Calculated properties

AgCuIn₄ (space group I422), (110) biaxial strain, ε = -3% by PBEsol => mean density of states in a window of roughly ±0.2 eV centred on EF 0.350 states/eV per atom, half-trace of the in-plane stress tensor (compression negative) -4.280 GPa
ordered W₀.₅Mo₀.₅Te₂ (space group Pmma) by r2SCAN (remark: doubtful) => hole eff. mass (directional harmonic avg.) 1.330 m_0
ZrAs (space group P6₃/mmc), atoms initially in the NiAs-type arrangement by PBEsol => enthalpy of formation -1.1 eV per atom
Fe₂Co₃Pt₃ (space group P4̄m2), +2.4% [001] uniaxial strain, lateral dimensions fixed by PBEsol => magnetic moment 1.5 μB/atom
ordered Sn₀.₇₅Ge₀.₂₅ (space group P4̄m2), (001) biaxial strain, ε = -0.8% by PW91 => min. optical phonon freq. at Γ (imag. as negative) 41.70 cm-1
Ge₃SSe₂ (space group P3̄m1), pressure: 3 GPa by PBE => volume per atom 21 Å³/atom
Pb₅SiC₂ (space group P3m1), (0001) biaxial strain, ε = +0.75% by PBEsol => mean density of states in a window of roughly ±0.2 eV centred on EF 0.461 states/eV per atom, ΔE vs. the undeformed cell 0.985 meV per atom, half-trace of the in-plane stress tensor (compression negative) 1.103 GPa
RuPtNi2Al4 (space group R-3m) by PBE => enthalpy of formation -0.7 eV per atom
ordered Ge₀.₅Si₀.₅O₂ (space group Cmmm), +2.4% [001] uniaxial strain, lateral dimensions fixed by MACE-MPA-0 (machine-learned potential) => ΔE vs. the undeformed cell 8.884 meV per atom, axial stress under uniaxial loading (tensile positive) 12.91 GPa
hcp Rh (space group P6₃/mmc), pressure: 6 GPa by MEAM (force field) (remark: without LO-TO splitting) => top zone-centre optical mode 333 cm-1
Hf2WTiO8 (space group C2/m) by LDA => calculated band gap 0.0 eV
FeRuCo₃Ni₃ (space group P4̄m2), uniaxially strained by +2% along [100] by MACE-MPA-0 (machine-learned potential) => ΔE vs. the undeformed cell 2.498 meV per atom, axial stress under uniaxial loading (tensile positive) 3.598 GPa
ordered Al₀.₅Ga₀.₅Bi (space group P4̄m2) by PBEsol (remark: doubtful) => Fermi velocity averaged over the Fermi surface 6.197 10⁵ m/s
Hf₂ZrO₆ (space group P3̄m1) by vdW-DF2 (remark: doubtful: it includes the strain energy of another functional's geometry) => enthalpy of formation -3.7 eV per atom
K₂SeBr₆ (space group Fm3̄m), (001) biaxial strain, ε = +0.5% by PBEsol (remark: doubtful) => hole eff. mass (directional harmonic avg.) 0.956 m_0
VHfSi₂ (space group Pmmm), in the VTiSi₂ lattice by PBEsol => mean density of states in a window of roughly ±0.2 eV centred on EF 0.620 states/eV per atom, Fermi velocity averaged over the Fermi surface 4.236 10⁵ m/s
rock-salt LaP by PW91 (remark: doubtful) => mean density of states in a window of roughly ±0.2 eV centred on EF 0.095 states/eV per atom
IrRhCo2 (space group R-3m), +1.5% shear strain between [0001] and [1-100] by PBEsol => average nearest-neighbor distance ⟨dNN⟩ 2.553 angstrom, min. Rh–1NN distance 2.550 angstrom, longest Rh bond length in the first coordination shell 2.620 angstrom
rock-salt TaC (space group Fm3̄m), uniaxially strained by -0.75% along [111] by PBEsol => N(EF) 0.319 states/eV per atom, Fermi velocity averaged over the Fermi surface 9.628 10⁵ m/s, ΔE vs. the undeformed cell 0.804 meV per atom, axial stress under uniaxial loading (tensile positive) -3.215 GPa
PbGe₉ (space group Imm2), uniaxially strained by -1.5% along [100] by PET-OMAD-S (machine-learned potential) => ΔE vs. the undeformed cell 1.440 meV per atom, axial stress under uniaxial loading (tensile positive) -1.242 GPa
SiO₂ (space group Ama2), (100) biaxial strain, ε = +2% by PBEsol => volume per atom 16 Å³/atom; vs expt.: unstrained SiO2 (P3221): volume 12.57 Å³/atom (diffraction)
HfMoN2 (space group P4/mmm) by AM05 => mean density of states in a window of roughly ±0.2 eV centred on EF 0.604 states/eV per atom, Fermi velocity averaged over the Fermi surface 5.133 10⁵ m/s
Sc3Al2BN6 (space group C2/m) by r2SCAN => calculated Eg (direct) 0.492 eV
Na₂LiGa₃S₃Se₃ (space group P31c) by WC (remark: doubtful: it includes the strain energy of another functional's geometry) => energy per atom referenced to the P31m-ordered phase with 67% unlike pairs -1.328 meV per atom